{"formula": "orthorhombic magnesium cadmium mercury sulfide Mg2Cd2HgS5", "sg": "#44", "xc": "r²SCAN", "frequency of the lowest Γ-point optical mode (negative values denote imaginary frequencies) [cm⁻¹]": 29.11, "⟨ε∞⟩": 5.087, "zero-frequency electronic refractive index (directional average)": 2.255}
{"formula": "LaIrSb", "sg": "I41md", "xc": "GGA-PBEsol", "frequency of the lowest Γ-point optical mode (negative values denote imaginary frequencies) [cm⁻¹]": 53.96, "ρab (phonon-limited, 300 K) [μΩ·cm]": 93.96, "phonon resistivity ρph parallel to c at T = 300 K [μΩ·cm]": 164.0, "total EPC strength λ": 0.603, "electron mean free path (EMFP) at 300 K [nm]": 2.628}
{"formula": "tetragonal lithium copper scandium selenide LiCuSc2Se4", "sg": "#121", "xc": "optB88-vdW", "frequency of the lowest Γ-point optical mode (negative values denote imaginary frequencies) [cm⁻¹]": 37.77}
{"formula": "tetragonal yttrium cobalt phosphide YCo2P2", "sg": "#139", "case": "(100) in-plane biaxial strain of -2.4%", "xc": "HSE", "frequency of the lowest Γ-point optical mode (negative values denote imaginary frequencies) [cm⁻¹]": 181.8}
{"formula": "tetragonal manganese gallium selenide (MnGa2Se4)", "sg": "#82", "case": "(001) in-plane biaxial strain of -3.6%", "xc": "GGA-PBEsol", "frequency of the lowest Γ-point optical mode (negative values denote imaginary frequencies) [cm⁻¹]": 67.63}
{"formula": "ε-indium monoselenide", "case": "-1% [0001] uniaxial strain", "xc": "rev-vdW-DF2", "frequency of the lowest Γ-point optical mode (negative values denote imaginary frequencies) [cm⁻¹]": 17.27}
{"formula": "hexagonal Al5C3N", "sg": "#186", "case": "(0001) in-plane biaxial strain of +2%", "xc": "r²SCAN", "frequency of the lowest Γ-point optical mode (negative values denote imaginary frequencies) [cm⁻¹]": 82.74, "⟨ε∞⟩": 6.609, "zero-frequency electronic refractive index (directional average)": 2.571}
{"formula": "monoclinic CdInGaSe2Te2", "sg": "#5", "case": "+2.4% [001] uniaxial strain", "xc": "GGA-PBEsol", "frequency of the lowest Γ-point optical mode (negative values denote imaginary frequencies) [cm⁻¹]": 48.16}
{"formula": "Sn2HfSiO8", "sg": "C2/m", "xc": "r²SCAN", "frequency of the lowest Γ-point optical mode (negative values denote imaginary frequencies) [cm⁻¹]": 70.60}
{"formula": "rhombohedral LuScB2O6", "sg": "#148", "case": "-0.5% [0001] uniaxial strain", "xc": "CAM-B3LYP", "frequency of the lowest Γ-point optical mode (negative values denote imaginary frequencies) [cm⁻¹]": 144.7}
{"formula": "tetragonal Ti-Mg compound Ti2Mg", "sg": "#139", "xc": "HISS", "frequency of the lowest Γ-point optical mode (negative values denote imaginary frequencies) [cm⁻¹]": 153.7}
{"formula": "HgPbS2", "sg": "P-4m2", "case": "at 1.5 GPa", "xc": "HSE", "frequency of the lowest Γ-point optical mode (negative values denote imaginary frequencies) [cm⁻¹]": 15.96}
{"formula": "tetragonal Si4C3Ge", "sg": "#121", "case": "under 2.5 GPa pressure", "xc": "GGA-PBEsol", "frequency of the lowest Γ-point optical mode (negative values denote imaginary frequencies) [cm⁻¹]": 207.1}
{"formula": "Ta8NiSi3", "sg": "P422", "xc": "GGA-PBEsol", "frequency of the lowest Γ-point optical mode (negative values denote imaginary frequencies) [cm⁻¹]": 104.6}
{"formula": "Ta5Au", "sg": "Cmmm", "xc": "EAM (force field)", "remark": "doubtful: it relaxed to a cell whose proportions differ from the given one's by over 8%", "frequency of the lowest Γ-point optical mode (negative values denote imaginary frequencies) [cm⁻¹]": 55.98}
{"formula": "tetragonal zinc selenide (ZnSe)", "sg": "#136", "xc": "GGA-PBEsol", "frequency of the lowest Γ-point optical mode (negative values denote imaginary frequencies) [cm⁻¹]": 19.53, "⟨ε∞⟩": 6.909, "lattice thermal conductivity (κxx + κyy + κzz)/3 at 300 K [W/m·K]": 7.445, "lattice thermal conductivity perpendicular to the c axis at 300 K [W/m·K]": 6.470, "c-axis lattice thermal conductivity at 300 K [W/m·K]": 9.397, "isotopically pure lattice thermal conductivity κ_pure at 300 K, averaged over x, y and z [W/m·K]": 7.691, "experiment": "ZnSe (F-43m): electronic permittivity = 5.7, thermal conductivity = 0.19 W/(cm K), or 19 W/(m K) (298 K), thermal conductivity = 17.68 W/(m K) (295 K, photopyroelectric diffusivity and effusivity), thermal conductivity = 0.19 W/(cm K) (300 K, lattice part)"}
{"formula": "trigonal In2Al2AsP3", "sg": "#156", "xc": "PET-MAD-S 1.6+D3(BJ) (machine-learned potential)", "frequency of the lowest Γ-point optical mode (negative values denote imaginary frequencies) [cm⁻¹]": 43.21}
{"formula": "triclinic SrCu2SiSSe3", "sg": "#1", "xc": "r²SCAN", "frequency of the lowest Γ-point optical mode (negative values denote imaginary frequencies) [cm⁻¹]": 42.25}
{"formula": "rhombohedral Ge5SSe3Te", "sg": "#160", "xc": "GGA-PBEsol", "frequency of the lowest Γ-point optical mode (negative values denote imaginary frequencies) [cm⁻¹]": 44.51}
{"formula": "tetragonal copper zinc bromide Cu2ZnBr4", "sg": "#121", "xc": "r2SCAN+D3(BJ)", "frequency of the lowest Γ-point optical mode (negative values denote imaginary frequencies) [cm⁻¹]": 51.45, "⟨ε∞⟩": 4.278, "zero-frequency electronic refractive index (directional average)": 2.068}
{"formula": "tetragonal Mn-Ru-Al-In compound Mn2Ru4Al3In3", "sg": "#139", "xc": "GGA-PBEsol", "frequency of the lowest Γ-point optical mode (negative values denote imaginary frequencies) [cm⁻¹]": 51.46}
{"formula": "SiGe7", "sg": "P-4m2", "case": "at 8 GPa", "xc": "GGA-PBEsol", "frequency of the lowest Γ-point optical mode (negative values denote imaginary frequencies) [cm⁻¹]": 47.38}
{"formula": "cubic Ti-Mn-Ga compound TiMn2Ga", "sg": "#225", "case": "(001) in-plane biaxial strain of -2.4%", "xc": "GGA-PBEsol", "frequency of the lowest Γ-point optical mode (negative values denote imaginary frequencies) [cm⁻¹]": 211.7}
{"formula": "CaZr2Ir2", "sg": "I4/mmm", "case": "+3% biaxial strain in the (001) plane, other dimensions held", "xc": "PET-OMAD-S (machine-learned potential)", "frequency of the lowest Γ-point optical mode (negative values denote imaginary frequencies) [cm⁻¹]": 96.92}